First-principles data

We ran DFT (r2SCAN) on alpha-Y and found that its volume per atom is 33.8 Å³ per atom. In the lab, it shows a volume of 33.18 Å³/atom (diffraction). We ran DFT (PBE) on tetragonal TiLi$_2$GeO$_5$ in P4/nmm (remark: of the electrons alone, at long wavelengths) and found that its index of refraction is 1.92 and its refractive index anisotropy (Δn) is 0.109. We ran MS2 on A15 AlMo$_3$ and found that its E$_f$ is -0.22 eV/atom. We ran DFT (PBEsol) on beta1-Ni$_3$Si and found that its volume per atom is 10.4 Å³ per atom. When Re2C in P63/mmc is calculated with DFT (r2SCAN), the cohesive energy per atom is 7.65 eV/atom. When EuZn2P2 in P-3m1 is calculated with B3LYP, the theoretical E$_g$ is 1.23 eV. When cubic Cu$_3$N is calculated with BLYP (remark: the highest polar mode's), the zone-centre transverse optical phonon frequency is 575 cm⁻¹. When hcp Ho in P63/mmc is calculated with r²SCAN0 (remark: perhaps far from converged in the k-mesh), the C$_{33}$ is 113 GPa, the C$_{44}$ is 35.4 GPa and the C$_{66}$ is 34.1 GPa. Experiment gives it a C33 of 79.6 GPa (single crystal) and a C44 of 25.9 GPa (single crystal). We ran LAK on AlB2-type MgB$_2$ in P6/mmm and found that its E$_f$ is -0.15 eV/atom. In experiments on it, the formation enthalpy is -13.3 kcal/mol (298 K). We ran r²SCAN+rVV10 on halite (NaCl) and found that its ε(0) is 5.2. In the lab, it shows a static permittivity of 5.62 (rock-salt). We ran rVV10 on hexagonal Pb$_3$Y$_5$ in P6$_3$/mcm and found that its net magnetization is 0.00 μB per atom. We ran DFT (PBE) on tetragonal Al$_3$Zr and found that its volume per atom is 17.5 Å³ per atom. As measured, it has a volume of 17.26 Å³/atom (diffraction). We ran DFT (PBEsol) on orthorhombic Au$_2$V in Cmcm and found that its V spin moment is 1.67 Bohr magnetons. We ran rev-vdW-DF2 on pyrochlore Zr$_2$La$_2$O$_7$ and found that its C$_{33}$ is 270 GPa, its C$_{44}$ is 89.4 GPa and its C$_{66}$ is 89.4 GPa. When orthorhombic ZrLa$_2$S$_5$ in Pnma is calculated with B3LYP, the theoretical smallest valence-to-conduction band separation at the same k-point is 2.41 eV. When orthorhombic CdEuGeSe$_4$ in Ama2 is calculated with DFT (PBE), the a is 10.826 angstrom, the unit-cell edge length b is 10.715 angstrom and the lattice parameter c is 6.749 angstrom. As measured, it has a = 10.752, b = 10.627, c = 6.674 Å (293 K, X-ray diffraction, on the paper's own axes).